Calculations on Cd3Ga5 (Pmm2) with PBEsol yield a formation energy of 0.0 eV per atom. With PBE, we obtain for ordered Ge0.5Si0.5S2 (I-4) (uniaxial strain ∥ [001]: +3%) a mean transverse strain of -1.526 %. Calculations on GaAl2P3 (I-4m2) ((100) in-plane biaxial strain of +2%, no out-of-plane cell relaxation) with PBEsol (remark: doubtful) yield an electron effective mass of 0.34 electron masses. With PBE, we obtain for InGaAlAs3 (Cm) an electron effective mass of 0.03 electron masses. With HSE06@PBE, we obtain for Ba2ZnN2 (I4/mmm) a calculated band gap of 1.2 eV. In the lab, BaCl2 (Pnma) shows a static permittivity of 11.4 (298 K, at 60 MHz). With PBE+D3(BJ), we obtain for orthorhombic BaCl2 (Pnma) a static dielectric constant of 10. Calculations on ilmenite-type ZnSiO3 (R-3) (+1.5% uniaxial strain along [1-100]) with PBE0 yield a calculated smallest direct gap of 6.331 eV. With rev-vdW-DF2, we obtain for SnZnO2 (C2/m) a density of 5.811 g/cm³, a mean distance to the nearest neighbour of 2.107 Å, a lattice constant a of 6.065 Å, a lattice constant b of 3.508 Å, a lattice constant c of 11.79 Å and a β of the conventional cell of 100.1 °. In experiments on unstrained BaZrO3 (cubic perovskite, Pm-3m), the band gap is 4.74 eV (UV-visible transmittance). With GW (G₀W₀@PBEsol), we obtain for cubic perovskite BaZrO3 (+2.4% uniaxial deformation along [111], cell otherwise fixed) a calculated band gap of 4.6 eV. Calculations on LiFeNbO4 (Imma) (AFM, alternating (110) planes) with LDA yield a magnetic moment of 0.0 μB per atom. With PBEsol, we obtain for TiMoN2 (P-6m2) (-0.5% biaxial strain in the (0001) plane) a calculated band gap of 0.0 eV. Calculations on Ga2AlN3 (Imm2) with PBE (remark: without LO-TO splitting) yield a highest zone-center phonon of 683 cm⁻¹.